Simulation summary

| compound | symmetry | case | theory | remark | theoretical minimum direct band gap [eV] | expt. |
|---|---|---|---|---|---|---|
| YTlGeBr6 | - | (11-20) film, about 14 Å thick (on the ordered crystal's own axes) | HISS | - | 4.375 | - |
| AuTlBr4 | C2/m | - | rVV10 | - | 0.675 | - |
| Mg4ZnSe5 | I-4m2 | (100) surface, 4.1 Å film | DFT-r2SCAN | - | 3.308 | - |
| Ca3N2 (calcium nitride) | P-3m1 | - | r2SCAN+rVV10 | - | 2.560 | Ca3N2 (α, anti-bixbyite, Ia-3): band gap 1.55 eV |
| (010) In4AlP2Sb3 surface | Cm | 6.5 Å film | DFT-HSE06 | - | 1.059 | - |
| ScTaO4 | Pmn21 | (010) surface, 12.6 Å film | DFT-HSE06 | - | 5.460 | - |
| (010) Li5NBr2 surface | Immm | 6.0 Å film | optB88-vdW | - | 2.162 | - |
| Al2O3 (aluminum oxide) | P21/c | (010)-oriented surface, 6.0 Å film | HSE12s | - | 5.875 | bulk Al2O3 (R-3c): band gap 8.8 eV |
| CsAuF6 (cesium hexafluoroaurate) | R-3m | - | HSE12 | - | 5.319 | - |
| SnSSe | C2/c | - | HISS | - | 2.220 | - |
| ScAgP2Se6 | P-31c | sheet, 4 layers | HISS | doubtful: the cell may not be fully relaxed | 3.022 | - |
| (11-20) MgZnS2 surface | P3m1 | 5.8 Å film | GW (G₀W₀@r2SCAN) | - | 5.474 | - |
| LaTiO3 (lanthanum titanium trioxide) | C2/m | (001)-oriented surface, 11.7 Å film | HISS+SOC | - | 0.296 | bulk LaTiO3 (orthorhombic perovskite, Pbnm, Pnma): band gap 0.2 eV |
| (001) RbNaMgO2 surface | C2/c | 6.9 Å film | DFT-r2SCAN | - | 2.073 | - |
| (100) Cd3Hg2S3Se2 surface | C2 | 4.7 Å film | DFT-HSE06 | - | 3.175 | - |
| RbI3 (rubidium triiodide) | Pnma | (010)-oriented surface, 13.1 Å film | mBEEF | - | 2.376 | - |
| (100) Hg3SSe2 surface | Cmc21 | 12.8 Å film | DFT-r2SCAN | - | 0.730 | - |
| (010) BaN3Cl surface | P21/m | 8.9 Å film | BEEF-vdW | - | 4.104 | - |
| Al2PSb | Pmc21 | (110) surface, 10.6 Å film | LAK | - | 1.972 | - |
| Mg2Cd3S4Se | R3m | - | MS-PBEl | - | 1.614 | - |
| (001) IrBiO4 surface | P21/c | 3.7 Å film | DFT-PBEsol | - | 0.520 | - |
| (010) BeZnS2 surface | Pmc21 | 6.3 Å film | DFT-r2SCAN | - | 3.762 | - |
| Cs2Y2S3Te | P3m1 | - | DFT-PBEsol | - | 1.643 | - |
| InP | - | (110) film, about 10 Å thick, with Sb for the outermost P | r2SCAN+rVV10 | - | 0.778 | - |
| Hg2Zn2STe3 | Cm | - | r2SCAN+D4 | - | 0.235 | - |
| Pb2CdSeTe2 | P3m1 | (11-20) surface, 4.4 Å film | BLYP | - | 1.404 | - |
| (100) Cs2NiPo2 surface | Immm | 7.9 Å film | HISS | - | 0.879 | - |
| ScAgSe2 | P212121 | - | DFT-HSE06 | - | 1.728 | - |
| (10-10) SnSiGe2 surface | P-3m1 | 14.3 Å film, hydrogen-capped | DFT-HSE06 | - | 0.736 | - |
| Mg3V2O8 (magnesium orthovanadate) | R-3m | (0001)-oriented surface, 4.6 Å film | HSEsol | - | 1.633 | bulk Mg3V2O8 (Cmce): optical gap 3.85 eV (fundamental absorption boundary, optical absorption) |
| (010) MgCd2Se3 surface | Imm2 | 6.4 Å film | DFT-HSE06 | - | 2.776 | - |
| (100) Cd3Zn3S4Se2 surface | C2 | 12.1 Å film | HSE12 | - | 3.049 | - |